First-principles data

Within r2SCAN+rVV10 shifted to the HSE06 gap, C16H12N2O (space group P1) is found to have a lowest photon energy with direct absorption coefficient α_dir ≥ 1 μm⁻¹ of 3.81 eV, a theoretical absorption onset energy minus bandgap of 0.03 eV, a lowest photon energy with direct absorption coefficient α_dir ≥ 10 μm⁻¹ of 3.98 eV, a direct-transition absorption coefficient α(589 nm) of 0.00 per μm and a η_max of an ideal 0.5 μm thick solar cell (direct transitions only) of 0.2 %.
BaLaCuSe3 (space group Pnma) was studied in DFT-HSE06, where its theoretical minimum direct energy gap equals 1.94 eV and its theoretical fundamental gap including spin–orbit effects equals 1.88 eV.
cubic KAlO2 was studied in r2SCAN + SOC, where its valence-band spin-splitting energy equals 0.00 meV, its linear spin-splitting coefficient for holes equals 0.00 eV Å, its CB spin splitting equals 0.00 meV and its conduction-band spin-splitting constant α equals 0.00 eV Å.
Ce3In5 (space group Cmcm) was studied in DFT-r2SCAN, where its In–In nearest-neighbor distance equals 3.02 Å and its minimum Ce–In interatomic distance equals 3.22 Å.
Within DFT-r2SCAN, CrB-type CaSi is found to have a real part of the dielectric constant at a wavelength of 633 nm of 13 and an imaginary part of the dielectric function at 633 nm of 6.4.
V2WMo (space group P4/mmm) was studied in DFT-r2SCAN, where its D(EF) with spin-orbit interaction equals 0.72 per eV per atom.
Within r2SCAN+rVV10, C5H8N4O3 (space group P21) is found to have a volume per atom of 8.9 A^3/atom. In experiments on it, the volume is 9.63 Å³/atom (295 K, diffraction).
Pd2PtCu3 (space group Cmmm) was studied in DFT-r2SCAN, where its palladium 4d occupation number per atom equals 9.5, its centre of gravity of the occupied Pd 4d states with respect to the Fermi energy equals -2.56 eV, its platinum 5d occupation number per atom equals 9.2, its centre of gravity of the occupied Pt 5d states with respect to the Fermi energy equals -2.92 eV, its copper 3d occupation number per atom equals 9.7 and its centre of gravity of the occupied Cu 3d states with respect to the Fermi energy equals -2.16 eV.
MgPt5Te (space group P4/mmm) was studied in DFT-HSE06, where its theoretical band gap Eg equals 0.00 eV.
CuTi5S10 (space group P-1) was studied in DFT-r2SCAN, where its B0 equals 56 GPa.
Within DFT-r2SCAN, Zr3Zn3Ga2 (space group Cmcm) is found to have a worst-axis ρ0λ of 22.6 ×10⁻¹⁶ Ω m² and a current spin polarization of 16 %.
Within r2SCAN+rVV10, C6H5IN2O2 (space group P-1) is found to have a nitrogen 2p occupation number per atom of 3.0, a VBM-referenced center of mass of the occupied N 2p partial DOS of -6.60 eV, an iodine 5p occupation number per atom of 4.9 and a VBM-referenced center of mass of the occupied I 5p partial DOS of -2.03 eV.
Within r2SCAN+rVV10, Rb2NaYBr6 (space group P21/c) is found to have a minimum Y–Br interatomic distance of 2.78 Å, a minimum Na–Br interatomic distance of 2.88 Å and a minimum Rb–Br interatomic distance of 3.41 Å.
La4Bi4O3S8F (space group I-42m) was studied in r2SCAN+rVV10, where its lanthanum 5d occupation number per atom equals 1.2, its centre of gravity of the occupied La 5d states with respect to the Fermi energy equals -4.33 eV, its lanthanum 4f occupation number per atom equals 0.2, its centre of gravity of the occupied La 4f states with respect to the Fermi energy equals -3.45 eV, its bismuth 6s occupation number per atom equals 1.9 and its centre of gravity of the occupied Bi 6s states with respect to the Fermi energy equals -11.48 eV.
Ti4AuGaN2 (space group P-6m2) was studied in DFT-r2SCAN, where its gallium 4p occupation number per atom equals 2.3, its centre of gravity of the occupied Ga 4p states with respect to the Fermi energy equals -2.92 eV, its nitrogen 2p occupation number per atom equals 4.1 and its centre of gravity of the occupied N 2p states with respect to the Fermi energy equals -5.62 eV.
Within r2SCAN+rVV10, C3H2K2O5 (space group P21/c) is found to have an oxygen 2p occupation number per atom of 4.8 and a VBM-referenced center of mass of the occupied O 2p partial DOS of -2.74 eV.
Within DFT-r2SCAN, Nb2Pd9Ga (space group P4/mmm) is found to have an unscreened plasma frequency of 2.85 eV, a Fermi velocity vF (rms) of 2.43 ×10⁵ m/s, a ρλ of 17.3 ×10⁻¹⁶ Ω m², a lowest plasma frequency ωp of 2.43 eV, a maximum Drude plasma frequency of 3.04 eV and a figure of merit ρλ along the optimal transport axis of 15.0 ×10⁻¹⁶ Ω m².
Within r2SCAN+rVV10, C9H10CuN6O (space group P-1) is found to have a nitrogen 2p occupation number per atom of 3.3, a VBM-referenced center of mass of the occupied N 2p partial DOS of -4.90 eV, a hydrogen 1s occupation number per atom of 0.6 and a VBM-referenced center of mass of the occupied H 1s partial DOS of -5.84 eV.
MgPd5Ag4 (space group P4/mmm) was studied in DFT-r2SCAN, where its EFG Vzz (Mg) equals 0.34 ×10²¹ V/m², its EFG asymmetry parameter η at the Mg site equals 0.00, its magnitude of the Mg quadrupole coupling constant equals 1.61 MHz and its frequency of the uppermost Mg NQR line equals 0.484 MHz.
Within DFT-r2SCAN, MnCoSn4 (space group I4/m) is found to have a theoretical fundamental gap including spin–orbit effects of 0.00 eV.
BaMg3Pb2 (space group C2/m) was studied in DFT-r2SCAN, where its unscreened plasma frequency equals 2.00 eV, its Fermi velocity vF (rms) equals 4.01 ×10⁵ m/s, its ρλ equals 55.8 ×10⁻¹⁶ Ω m², its lowest plasma frequency ωp equals 1.60 eV, its maximum Drude plasma frequency equals 2.48 eV and its figure of merit ρλ along the optimal transport axis equals 42.2 ×10⁻¹⁶ Ω m².
Within DFT-r2SCAN, Sc4RuGa3 (space group P4/mmm) is found to have a ⟨ε2^inter⟩ (800–2500 nm) of 21.
Within r2SCAN+rVV10, Pb2BiAuTe2S3 (space group Pmmn) is found to have a formation energy from the elements of -0.44 eV/atom.
La2Au3Al (space group Pmm2) was studied in DFT-r2SCAN, where its Im ε_inter at ħω = 3 eV equals 6.7 and its Im ε_inter at ħω = 5 eV equals 7.2.